When tetragonal SrCdZn2O4 (I-42m, No. 121) (temperature: 300) is calculated with Boltzmann equation in PET-MAD, on a structure that the potential relaxed and DFT didn't, the coherence (tunnelling) conductivity normalised to total κL at 300 K (BTE, MLIP force constants) is 5.00 %, the four-phonon scattering rate normalized to the total rate for heat-carrying phonons at 300 K (BTE with MLP force constants) is 30.0 %, the mean free path above which phonons carry half of the heat at 300 K (Boltzmann transport, machine-learned potential) is 21.4 nm, the aa component of the lattice thermal conductivity tensor at 300 K (phonon Boltzmann equation, ML interatomic potential) is 6.95 W/m·K, the κ_lat along the b axis at 300 K from the phonon Boltzmann equation with a machine-learned potential is 6.95 W/m·K and the c-axis lattice thermal conductivity at 300 K from the Boltzmann transport equation with a machine-learned potential is 4.15 W/m·K.
We ran Boltzmann equation in PET-MAD, on a structure that the potential relaxed and DFT didn't on cubic InAs (F-43m, No. 216) (temperature: 300, grain: 20) and found that its coherence (tunnelling) conductivity normalised to total κL at 300 K (BTE, MLIP force constants) is 1.16 %, its four-phonon scattering rate normalized to the total rate for heat-carrying phonons at 300 K (BTE with MLP force constants) is 19.5 %, its mean free path above which phonons carry half of the heat at 300 K (Boltzmann transport, machine-learned potential) is 448.3 nm, its aa component of the lattice thermal conductivity tensor at 300 K (phonon Boltzmann equation, ML interatomic potential) is 23.73 W/m·K, its κ_lat along the b axis at 300 K from the phonon Boltzmann equation with a machine-learned potential is 23.73 W/m·K and its c-axis lattice thermal conductivity at 300 K from the Boltzmann transport equation with a machine-learned potential is 23.73 W/m·K. Experiment gives InAs (F-43m) a thermal conductivity of 27 W/(m K) (cubic, 300 K) and a thermal conductivity of 26 W/(m K) (zincblende, 298 K).
We ran Boltzmann equation in PET-MAD, on a structure that the potential relaxed and DFT didn't on MgAl2O4 spinel (Fd-3m, No. 227) (temperature: 300) and found that its coherence (tunnelling) conductivity normalised to total κL at 300 K (BTE, MLIP force constants) is 3.40 %, its four-phonon scattering rate normalized to the total rate for heat-carrying phonons at 300 K (BTE with MLP force constants) is 2.6 %, its mean free path above which phonons carry half of the heat at 300 K (Boltzmann transport, machine-learned potential) is 68.9 nm, its aa component of the lattice thermal conductivity tensor at 300 K (phonon Boltzmann equation, ML interatomic potential) is 33.57 W/m·K, its κ_lat along the b axis at 300 K from the phonon Boltzmann equation with a machine-learned potential is 33.57 W/m·K and its c-axis lattice thermal conductivity at 300 K from the Boltzmann transport equation with a machine-learned potential is 33.57 W/m·K. Experimentally, it has a thermal conductivity of 14.6 W/(m K) (spinel, 300 K) and a thermal conductivity of 14.6 W/(m K) (spinel, 298 K).
When tetragonal ordered Mg0.5Cd0.5Te (P-4m2, No. 115) (temperature: 300) is calculated with Boltzmann equation in PET-MAD, on a structure that the potential relaxed and DFT didn't, the coherence (tunnelling) conductivity normalised to total κL at 300 K (BTE, MLIP force constants) is 0.64 %, the four-phonon scattering rate normalized to the total rate for heat-carrying phonons at 300 K (BTE with MLP force constants) is 22.5 %, the mean free path above which phonons carry half of the heat at 300 K (Boltzmann transport, machine-learned potential) is 108.5 nm, the aa component of the lattice thermal conductivity tensor at 300 K (phonon Boltzmann equation, ML interatomic potential) is 6.16 W/m·K, the κ_lat along the b axis at 300 K from the phonon Boltzmann equation with a machine-learned potential is 6.16 W/m·K and the c-axis lattice thermal conductivity at 300 K from the Boltzmann transport equation with a machine-learned potential is 5.84 W/m·K.
When tetragonal ordered Mg0.75Hg0.25Se (P-4m2, No. 115) (temperature: 300) is calculated with Boltzmann equation in PET-MAD, on a structure that the potential relaxed and DFT didn't, the coherence (tunnelling) conductivity normalised to total κL at 300 K (BTE, MLIP force constants) is 4.06 %, the four-phonon scattering rate normalized to the total rate for heat-carrying phonons at 300 K (BTE with MLP force constants) is 17.8 %, the mean free path above which phonons carry half of the heat at 300 K (Boltzmann transport, machine-learned potential) is 15.4 nm, the aa component of the lattice thermal conductivity tensor at 300 K (phonon Boltzmann equation, ML interatomic potential) is 3.15 W/m·K, the κ_lat along the b axis at 300 K from the phonon Boltzmann equation with a machine-learned potential is 3.15 W/m·K and the c-axis lattice thermal conductivity at 300 K from the Boltzmann transport equation with a machine-learned potential is 1.10 W/m·K.
We ran Boltzmann equation in PET-MAD, on a structure that the potential relaxed and DFT didn't on cubic KLiBaZnF6 (F-43m, No. 216) (temperature: 300) and found that its coherence (tunnelling) conductivity normalised to total κL at 300 K (BTE, MLIP force constants) is 25.00 %, its four-phonon scattering rate normalized to the total rate for heat-carrying phonons at 300 K (BTE with MLP force constants) is 17.0 %, its mean free path above which phonons carry half of the heat at 300 K (Boltzmann transport, machine-learned potential) is 6.7 nm, its aa component of the lattice thermal conductivity tensor at 300 K (phonon Boltzmann equation, ML interatomic potential) is 1.92 W/m·K, its κ_lat along the b axis at 300 K from the phonon Boltzmann equation with a machine-learned potential is 1.92 W/m·K and its c-axis lattice thermal conductivity at 300 K from the Boltzmann transport equation with a machine-learned potential is 1.92 W/m·K.
When cubic Y3ScO6 (Ia-3, No. 206) (temperature: 300, grain: 20) is calculated with Boltzmann equation in PET-MAD, on a structure that the potential relaxed and DFT didn't, the coherence (tunnelling) conductivity normalised to total κL at 300 K (BTE, MLIP force constants) is 10.38 %, the four-phonon scattering rate normalized to the total rate for heat-carrying phonons at 300 K (BTE with MLP force constants) is 2.1 %, the mean free path above which phonons carry half of the heat at 300 K (Boltzmann transport, machine-learned potential) is 65.8 nm, the aa component of the lattice thermal conductivity tensor at 300 K (phonon Boltzmann equation, ML interatomic potential) is 8.21 W/m·K, the κ_lat along the b axis at 300 K from the phonon Boltzmann equation with a machine-learned potential is 8.21 W/m·K and the c-axis lattice thermal conductivity at 300 K from the Boltzmann transport equation with a machine-learned potential is 8.21 W/m·K.
We ran Boltzmann equation in PET-MAD, on a structure that the potential relaxed and DFT didn't on orthorhombic ordered Ge0.75Si0.25O2 (Cmmm, No. 65) (temperature: 300) and found that its coherence (tunnelling) conductivity normalised to total κL at 300 K (BTE, MLIP force constants) is 1.31 %, its four-phonon scattering rate normalized to the total rate for heat-carrying phonons at 300 K (BTE with MLP force constants) is 2.0 %, its mean free path above which phonons carry half of the heat at 300 K (Boltzmann transport, machine-learned potential) is 67.3 nm, its aa component of the lattice thermal conductivity tensor at 300 K (phonon Boltzmann equation, ML interatomic potential) is 35.27 W/m·K, its κ_lat along the b axis at 300 K from the phonon Boltzmann equation with a machine-learned potential is 33.29 W/m·K and its c-axis lattice thermal conductivity at 300 K from the Boltzmann transport equation with a machine-learned potential is 48.88 W/m·K.
When orthorhombic YScSe3 (Pnma, No. 62) (temperature: 300) is calculated with Boltzmann equation in PET-MAD, on a structure that the potential relaxed and DFT didn't, the coherence (tunnelling) conductivity normalised to total κL at 300 K (BTE, MLIP force constants) is 16.89 %, the four-phonon scattering rate normalized to the total rate for heat-carrying phonons at 300 K (BTE with MLP force constants) is 14.8 %, the mean free path above which phonons carry half of the heat at 300 K (Boltzmann transport, machine-learned potential) is 8.2 nm, the aa component of the lattice thermal conductivity tensor at 300 K (phonon Boltzmann equation, ML interatomic potential) is 1.77 W/m·K, the κ_lat along the b axis at 300 K from the phonon Boltzmann equation with a machine-learned potential is 1.67 W/m·K and the c-axis lattice thermal conductivity at 300 K from the Boltzmann transport equation with a machine-learned potential is 1.63 W/m·K.
We ran Boltzmann equation in PET-MAD, on a structure that the potential relaxed and DFT didn't on rhombohedral Y2CSe (R-3m, No. 166) (temperature: 300) and found that its coherence (tunnelling) conductivity normalised to total κL at 300 K (BTE, MLIP force constants) is 1.19 %, its four-phonon scattering rate normalized to the total rate for heat-carrying phonons at 300 K (BTE with MLP force constants) is 8.9 %, its mean free path above which phonons carry half of the heat at 300 K (Boltzmann transport, machine-learned potential) is 25.2 nm, its aa component of the lattice thermal conductivity tensor at 300 K (phonon Boltzmann equation, ML interatomic potential) is 9.00 W/m·K, its κ_lat along the b axis at 300 K from the phonon Boltzmann equation with a machine-learned potential is 9.00 W/m·K and its c-axis lattice thermal conductivity at 300 K from the Boltzmann transport equation with a machine-learned potential is 11.59 W/m·K.
We ran Boltzmann equation in PET-MAD, on a structure that the potential relaxed and DFT didn't on CdO (P63/mmc) (temperature: 300) and found that its coherence (tunnelling) conductivity normalised to total κL at 300 K (BTE, MLIP force constants) is 0.67 %, its four-phonon scattering rate normalized to the total rate for heat-carrying phonons at 300 K (BTE with MLP force constants) is 10.4 %, its mean free path above which phonons carry half of the heat at 300 K (Boltzmann transport, machine-learned potential) is 63.7 nm, its aa component of the lattice thermal conductivity tensor at 300 K (phonon Boltzmann equation, ML interatomic potential) is 13.78 W/m·K, its κ_lat along the b axis at 300 K from the phonon Boltzmann equation with a machine-learned potential is 13.78 W/m·K and its c-axis lattice thermal conductivity at 300 K from the Boltzmann transport equation with a machine-learned potential is 24.82 W/m·K.
We ran Boltzmann equation in PET-OMat, on a structure that the potential relaxed and DFT didn't on Ca2Mn3O8 (C2/m) (temperature: 300) and found that its coherence (tunnelling) conductivity normalised to total κL at 300 K (BTE, MLIP force constants) is 2.42 %, its four-phonon scattering rate normalized to the total rate for heat-carrying phonons at 300 K (BTE with MLP force constants) is 3.2 %, its mean free path above which phonons carry half of the heat at 300 K (Boltzmann transport, machine-learned potential) is 46.5 nm, its aa component of the lattice thermal conductivity tensor at 300 K (phonon Boltzmann equation, ML interatomic potential) is 9.35 W/m·K, its κ_lat along the b axis at 300 K from the phonon Boltzmann equation with a machine-learned potential is 14.96 W/m·K and its c-axis lattice thermal conductivity at 300 K from the Boltzmann transport equation with a machine-learned potential is 16.01 W/m·K.
We ran Boltzmann equation in PET-MAD, on a structure that the potential relaxed and DFT didn't on cubic ZnTe (F-43m, No. 216) (temperature: 300) and found that its coherence (tunnelling) conductivity normalised to total κL at 300 K (BTE, MLIP force constants) is 0.99 %, its four-phonon scattering rate normalized to the total rate for heat-carrying phonons at 300 K (BTE with MLP force constants) is 23.6 %, its mean free path above which phonons carry half of the heat at 300 K (Boltzmann transport, machine-learned potential) is 766.5 nm, its aa component of the lattice thermal conductivity tensor at 300 K (phonon Boltzmann equation, ML interatomic potential) is 28.28 W/m·K, its κ_lat along the b axis at 300 K from the phonon Boltzmann equation with a machine-learned potential is 28.28 W/m·K and its c-axis lattice thermal conductivity at 300 K from the Boltzmann transport equation with a machine-learned potential is 28.28 W/m·K. As measured, it has a thermal conductivity of 0.18 W/(cm K) (cubic, 300 K).
When RuAsTe (P21/c) (temperature: 300) is calculated with Boltzmann equation in PET-MAD, on a structure that the potential relaxed and DFT didn't, the coherence (tunnelling) conductivity normalised to total κL at 300 K (BTE, MLIP force constants) is 0.51 %, the four-phonon scattering rate normalized to the total rate for heat-carrying phonons at 300 K (BTE with MLP force constants) is 4.1 %, the mean free path above which phonons carry half of the heat at 300 K (Boltzmann transport, machine-learned potential) is 72.3 nm, the aa component of the lattice thermal conductivity tensor at 300 K (phonon Boltzmann equation, ML interatomic potential) is 18.50 W/m·K, the κ_lat along the b axis at 300 K from the phonon Boltzmann equation with a machine-learned potential is 20.31 W/m·K and the c-axis lattice thermal conductivity at 300 K from the Boltzmann transport equation with a machine-learned potential is 20.26 W/m·K.
When orthorhombic CaSi2O5 (Pbam, No. 55) (temperature: 300) is calculated with Boltzmann equation in PET-MAD, on a structure that the potential relaxed and DFT didn't, the coherence (tunnelling) conductivity normalised to total κL at 300 K (BTE, MLIP force constants) is 5.57 %, the four-phonon scattering rate normalized to the total rate for heat-carrying phonons at 300 K (BTE with MLP force constants) is 2.2 %, the mean free path above which phonons carry half of the heat at 300 K (Boltzmann transport, machine-learned potential) is 42.1 nm, the aa component of the lattice thermal conductivity tensor at 300 K (phonon Boltzmann equation, ML interatomic potential) is 12.08 W/m·K, the κ_lat along the b axis at 300 K from the phonon Boltzmann equation with a machine-learned potential is 14.83 W/m·K and the c-axis lattice thermal conductivity at 300 K from the Boltzmann transport equation with a machine-learned potential is 14.31 W/m·K.
When tetragonal Ag2ZnGeTe4 (I-4, No. 82) (temperature: 300) is calculated with Boltzmann equation in PET-MAD, on a structure that the potential relaxed and DFT didn't, the coherence (tunnelling) conductivity normalised to total κL at 300 K (BTE, MLIP force constants) is 4.27 %, the four-phonon scattering rate normalized to the total rate for heat-carrying phonons at 300 K (BTE with MLP force constants) is 19.1 %, the mean free path above which phonons carry half of the heat at 300 K (Boltzmann transport, machine-learned potential) is 78.8 nm, the aa component of the lattice thermal conductivity tensor at 300 K (phonon Boltzmann equation, ML interatomic potential) is 1.84 W/m·K, the κ_lat along the b axis at 300 K from the phonon Boltzmann equation with a machine-learned potential is 1.84 W/m·K and the c-axis lattice thermal conductivity at 300 K from the Boltzmann transport equation with a machine-learned potential is 1.82 W/m·K.
We ran Boltzmann equation in PET-MAD, on a structure that the potential relaxed and DFT didn't on rhombohedral LiMgF3 (R-3, No. 148) (temperature: 300) and found that its coherence (tunnelling) conductivity normalised to total κL at 300 K (BTE, MLIP force constants) is 12.86 %, its four-phonon scattering rate normalized to the total rate for heat-carrying phonons at 300 K (BTE with MLP force constants) is 12.3 %, its mean free path above which phonons carry half of the heat at 300 K (Boltzmann transport, machine-learned potential) is 9.5 nm, its aa component of the lattice thermal conductivity tensor at 300 K (phonon Boltzmann equation, ML interatomic potential) is 6.07 W/m·K, its κ_lat along the b axis at 300 K from the phonon Boltzmann equation with a machine-learned potential is 6.07 W/m·K and its c-axis lattice thermal conductivity at 300 K from the Boltzmann transport equation with a machine-learned potential is 4.27 W/m·K.
When tetragonal CaB2C2 (I4/mcm, No. 140) (temperature: 300) is calculated with Boltzmann equation in PET-MAD, on a structure that the potential relaxed and DFT didn't, the coherence (tunnelling) conductivity normalised to total κL at 300 K (BTE, MLIP force constants) is 1.75 %, the four-phonon scattering rate normalized to the total rate for heat-carrying phonons at 300 K (BTE with MLP force constants) is 7.7 %, the mean free path above which phonons carry half of the heat at 300 K (Boltzmann transport, machine-learned potential) is 21.9 nm, the aa component of the lattice thermal conductivity tensor at 300 K (phonon Boltzmann equation, ML interatomic potential) is 37.24 W/m·K, the κ_lat along the b axis at 300 K from the phonon Boltzmann equation with a machine-learned potential is 37.24 W/m·K and the c-axis lattice thermal conductivity at 300 K from the Boltzmann transport equation with a machine-learned potential is 14.77 W/m·K.
When AlSiTe (R-3m) (temperature: 300) is calculated with Boltzmann equation in PET-MAD, on a structure that the potential relaxed and DFT didn't, the coherence (tunnelling) conductivity normalised to total κL at 300 K (BTE, MLIP force constants) is 0.00 %, the four-phonon scattering rate normalized to the total rate for heat-carrying phonons at 300 K (BTE with MLP force constants) is 8.0 %, the mean free path above which phonons carry half of the heat at 300 K (Boltzmann transport, machine-learned potential) is 198.1 nm, the aa component of the lattice thermal conductivity tensor at 300 K (phonon Boltzmann equation, ML interatomic potential) is 36.83 W/m·K, the κ_lat along the b axis at 300 K from the phonon Boltzmann equation with a machine-learned potential is 36.83 W/m·K and the c-axis lattice thermal conductivity at 300 K from the Boltzmann transport equation with a machine-learned potential is 2.82 W/m·K.
We ran Boltzmann equation in PET-MAD, on a structure that the potential relaxed and DFT didn't on tetragonal ordered Cd0.25Zn0.75Se (I-42m, No. 121) (temperature: 300) and found that its coherence (tunnelling) conductivity normalised to total κL at 300 K (BTE, MLIP force constants) is 1.52 %, its four-phonon scattering rate normalized to the total rate for heat-carrying phonons at 300 K (BTE with MLP force constants) is 14.7 %, its mean free path above which phonons carry half of the heat at 300 K (Boltzmann transport, machine-learned potential) is 146.8 nm, its aa component of the lattice thermal conductivity tensor at 300 K (phonon Boltzmann equation, ML interatomic potential) is 8.79 W/m·K, its κ_lat along the b axis at 300 K from the phonon Boltzmann equation with a machine-learned potential is 8.79 W/m·K and its c-axis lattice thermal conductivity at 300 K from the Boltzmann transport equation with a machine-learned potential is 7.95 W/m·K.
We ran Boltzmann equation in PET-MAD, on a structure that the potential relaxed and DFT didn't on tetragonal ordered AgCd0.5Zn1.5GaS4 (P-4, No. 81) (temperature: 300) and found that its coherence (tunnelling) conductivity normalised to total κL at 300 K (BTE, MLIP force constants) is 5.16 %, its four-phonon scattering rate normalized to the total rate for heat-carrying phonons at 300 K (BTE with MLP force constants) is 21.7 %, its mean free path above which phonons carry half of the heat at 300 K (Boltzmann transport, machine-learned potential) is 54.8 nm, its aa component of the lattice thermal conductivity tensor at 300 K (phonon Boltzmann equation, ML interatomic potential) is 2.51 W/m·K, its κ_lat along the b axis at 300 K from the phonon Boltzmann equation with a machine-learned potential is 2.51 W/m·K and its c-axis lattice thermal conductivity at 300 K from the Boltzmann transport equation with a machine-learned potential is 2.31 W/m·K.
We ran Boltzmann equation in PET-MAD, on a structure that the potential relaxed and DFT didn't on tetragonal CuGa2AsTe2 (I-4m2, No. 119) (temperature: 300) and found that its coherence (tunnelling) conductivity normalised to total κL at 300 K (BTE, MLIP force constants) is 0.53 %, its four-phonon scattering rate normalized to the total rate for heat-carrying phonons at 300 K (BTE with MLP force constants) is 13.4 %, its mean free path above which phonons carry half of the heat at 300 K (Boltzmann transport, machine-learned potential) is 117.8 nm, its aa component of the lattice thermal conductivity tensor at 300 K (phonon Boltzmann equation, ML interatomic potential) is 14.00 W/m·K, its κ_lat along the b axis at 300 K from the phonon Boltzmann equation with a machine-learned potential is 14.00 W/m·K and its c-axis lattice thermal conductivity at 300 K from the Boltzmann transport equation with a machine-learned potential is 9.21 W/m·K.
When rhombohedral MgSb2Te4 (R-3m, No. 166) (temperature: 300, grain: 20) is calculated with Boltzmann equation in PET-MAD, on a structure that the potential relaxed and DFT didn't, the coherence (tunnelling) conductivity normalised to total κL at 300 K (BTE, MLIP force constants) is 15.03 %, the four-phonon scattering rate normalized to the total rate for heat-carrying phonons at 300 K (BTE with MLP force constants) is 8.3 %, the mean free path above which phonons carry half of the heat at 300 K (Boltzmann transport, machine-learned potential) is 14.8 nm, the aa component of the lattice thermal conductivity tensor at 300 K (phonon Boltzmann equation, ML interatomic potential) is 1.68 W/m·K, the κ_lat along the b axis at 300 K from the phonon Boltzmann equation with a machine-learned potential is 1.68 W/m·K and the c-axis lattice thermal conductivity at 300 K from the Boltzmann transport equation with a machine-learned potential is 0.52 W/m·K.
When hexagonal AlN (P63mc, No. 186) (temperature: 300, grain: 20) is calculated with Boltzmann equation in PET-OMAD, on a structure that the potential relaxed and DFT didn't, the coherence (tunnelling) conductivity normalised to total κL at 300 K (BTE, MLIP force constants) is 0.05 %, the four-phonon scattering rate normalized to the total rate for heat-carrying phonons at 300 K (BTE with MLP force constants) is 2.9 %, the mean free path above which phonons carry half of the heat at 300 K (Boltzmann transport, machine-learned potential) is 286.1 nm, the aa component of the lattice thermal conductivity tensor at 300 K (phonon Boltzmann equation, ML interatomic potential) is 326.75 W/m·K, the κ_lat along the b axis at 300 K from the phonon Boltzmann equation with a machine-learned potential is 326.75 W/m·K and the c-axis lattice thermal conductivity at 300 K from the Boltzmann transport equation with a machine-learned potential is 299.69 W/m·K. When AlN (2H, P63mc) is measured, the thermal conductivity is 2.85 W/(cm K). When AlN (wurtzite, P63mc) is measured, the thermal conductivity is 180 W/(m K) (ceramic).
When tetragonal CuInSnSe4 (I-4, No. 82) (temperature: 300) is calculated with Boltzmann equation in PET-MAD, on a structure that the potential relaxed and DFT didn't, the coherence (tunnelling) conductivity normalised to total κL at 300 K (BTE, MLIP force constants) is 1.10 %, the four-phonon scattering rate normalized to the total rate for heat-carrying phonons at 300 K (BTE with MLP force constants) is 14.3 %, the mean free path above which phonons carry half of the heat at 300 K (Boltzmann transport, machine-learned potential) is 80.1 nm, the aa component of the lattice thermal conductivity tensor at 300 K (phonon Boltzmann equation, ML interatomic potential) is 3.87 W/m·K, the κ_lat along the b axis at 300 K from the phonon Boltzmann equation with a machine-learned potential is 3.87 W/m·K and the c-axis lattice thermal conductivity at 300 K from the Boltzmann transport equation with a machine-learned potential is 5.75 W/m·K.
When CdTe (F-43m) (temperature: 300) is calculated with Boltzmann equation in PET-MAD, on a structure that the potential relaxed and DFT didn't, the coherence (tunnelling) conductivity normalised to total κL at 300 K (BTE, MLIP force constants) is 2.12 %, the four-phonon scattering rate normalized to the total rate for heat-carrying phonons at 300 K (BTE with MLP force constants) is 37.9 %, the mean free path above which phonons carry half of the heat at 300 K (Boltzmann transport, machine-learned potential) is 176.1 nm, the aa component of the lattice thermal conductivity tensor at 300 K (phonon Boltzmann equation, ML interatomic potential) is 5.54 W/m·K, the κ_lat along the b axis at 300 K from the phonon Boltzmann equation with a machine-learned potential is 5.54 W/m·K and the c-axis lattice thermal conductivity at 300 K from the Boltzmann transport equation with a machine-learned potential is 5.54 W/m·K. Experimentally, it has a thermal conductivity of 0.06 W/(cm K) (298 K, approximate value) and a thermal conductivity of 6.3 W/(m K).
When rhombohedral MgCO3 (R-3c, No. 167) (temperature: 300) is calculated with Boltzmann equation in PET-OMat, on a structure that the potential relaxed and DFT didn't, the coherence (tunnelling) conductivity normalised to total κL at 300 K (BTE, MLIP force constants) is 2.73 %, the four-phonon scattering rate normalized to the total rate for heat-carrying phonons at 300 K (BTE with MLP force constants) is 12.7 %, the mean free path above which phonons carry half of the heat at 300 K (Boltzmann transport, machine-learned potential) is 17.7 nm, the aa component of the lattice thermal conductivity tensor at 300 K (phonon Boltzmann equation, ML interatomic potential) is 14.71 W/m·K, the κ_lat along the b axis at 300 K from the phonon Boltzmann equation with a machine-learned potential is 14.71 W/m·K and the c-axis lattice thermal conductivity at 300 K from the Boltzmann transport equation with a machine-learned potential is 14.95 W/m·K. In the lab, it shows a thermal conductivity of 7.95 W/(m K) (polycrystal, 99% dense, 308 K, measured on a machined disk) and a thermal conductivity of 7.32 W/(m K) (polycrystal, 99% dense, 308 K, steady state).
When AgAlTe2 (I-42d) (temperature: 300) is calculated with Boltzmann equation in PET-MAD, on a structure that the potential relaxed and DFT didn't, the coherence (tunnelling) conductivity normalised to total κL at 300 K (BTE, MLIP force constants) is 3.29 %, the four-phonon scattering rate normalized to the total rate for heat-carrying phonons at 300 K (BTE with MLP force constants) is 22.3 %, the mean free path above which phonons carry half of the heat at 300 K (Boltzmann transport, machine-learned potential) is 79.4 nm, the aa component of the lattice thermal conductivity tensor at 300 K (phonon Boltzmann equation, ML interatomic potential) is 2.43 W/m·K, the κ_lat along the b axis at 300 K from the phonon Boltzmann equation with a machine-learned potential is 2.43 W/m·K and the c-axis lattice thermal conductivity at 300 K from the Boltzmann transport equation with a machine-learned potential is 2.25 W/m·K.
We ran Boltzmann equation in PET-OMat, on a structure that the potential relaxed and DFT didn't on cubic ZnGa2O4 (Fd-3m, No. 227) (temperature: 300) and found that its coherence (tunnelling) conductivity normalised to total κL at 300 K (BTE, MLIP force constants) is 4.00 %, its four-phonon scattering rate normalized to the total rate for heat-carrying phonons at 300 K (BTE with MLP force constants) is 4.0 %, its mean free path above which phonons carry half of the heat at 300 K (Boltzmann transport, machine-learned potential) is 108.4 nm, its aa component of the lattice thermal conductivity tensor at 300 K (phonon Boltzmann equation, ML interatomic potential) is 18.53 W/m·K, its κ_lat along the b axis at 300 K from the phonon Boltzmann equation with a machine-learned potential is 18.53 W/m·K and its c-axis lattice thermal conductivity at 300 K from the Boltzmann transport equation with a machine-learned potential is 18.53 W/m·K. In experiments on it, the thermal conductivity is 22.13 W/(m K) (spinel, single crystal, 298 K) and the thermal conductivity is 22.1 W/(m K) (single crystal, 295 K, laser flash diffusivity).
We ran Boltzmann equation in PET-MAD, on a structure that the potential relaxed and DFT didn't on tetragonal Ba2ZnGe2O7 (P-421m, No. 113) (temperature: 300) and found that its coherence (tunnelling) conductivity normalised to total κL at 300 K (BTE, MLIP force constants) is 13.61 %, its four-phonon scattering rate normalized to the total rate for heat-carrying phonons at 300 K (BTE with MLP force constants) is 7.5 %, its mean free path above which phonons carry half of the heat at 300 K (Boltzmann transport, machine-learned potential) is 41.2 nm, its aa component of the lattice thermal conductivity tensor at 300 K (phonon Boltzmann equation, ML interatomic potential) is 2.33 W/m·K, its κ_lat along the b axis at 300 K from the phonon Boltzmann equation with a machine-learned potential is 2.33 W/m·K and its c-axis lattice thermal conductivity at 300 K from the Boltzmann transport equation with a machine-learned potential is 2.04 W/m·K.
When CaMg3SiN4 (I41/a) (temperature: 300) is calculated with Boltzmann equation in PET-MAD, on a structure that the potential relaxed and DFT didn't, the coherence (tunnelling) conductivity normalised to total κL at 300 K (BTE, MLIP force constants) is 22.90 %, the four-phonon scattering rate normalized to the total rate for heat-carrying phonons at 300 K (BTE with MLP force constants) is 4.9 %, the mean free path above which phonons carry half of the heat at 300 K (Boltzmann transport, machine-learned potential) is 43.5 nm, the aa component of the lattice thermal conductivity tensor at 300 K (phonon Boltzmann equation, ML interatomic potential) is 4.41 W/m·K, the κ_lat along the b axis at 300 K from the phonon Boltzmann equation with a machine-learned potential is 4.41 W/m·K and the c-axis lattice thermal conductivity at 300 K from the Boltzmann transport equation with a machine-learned potential is 4.15 W/m·K.
We ran Boltzmann equation in PET-MAD, on a structure that the potential relaxed and DFT didn't on zircon-type LuVO4 (temperature: 300) and found that its coherence (tunnelling) conductivity normalised to total κL at 300 K (BTE, MLIP force constants) is 6.00 %, its four-phonon scattering rate normalized to the total rate for heat-carrying phonons at 300 K (BTE with MLP force constants) is 8.0 %, its mean free path above which phonons carry half of the heat at 300 K (Boltzmann transport, machine-learned potential) is 25.0 nm, its aa component of the lattice thermal conductivity tensor at 300 K (phonon Boltzmann equation, ML interatomic potential) is 5.62 W/m·K, its κ_lat along the b axis at 300 K from the phonon Boltzmann equation with a machine-learned potential is 5.62 W/m·K and its c-axis lattice thermal conductivity at 300 K from the Boltzmann transport equation with a machine-learned potential is 8.50 W/m·K. As measured, it has a thermal conductivity of 9.77 W/(m K) (zircon type, along c) and a thermal conductivity of 8 W/(m K) (single crystal, along c, undoped, approximate literature average).